- tetragonal WOF$_{4}$ in No. 79: r²SCAN+rVV10 atomic volume 13.2 Å³ per atom; vs experiment: WOF4 (C2/m): volume = 14.86 Å³/atom (diffraction)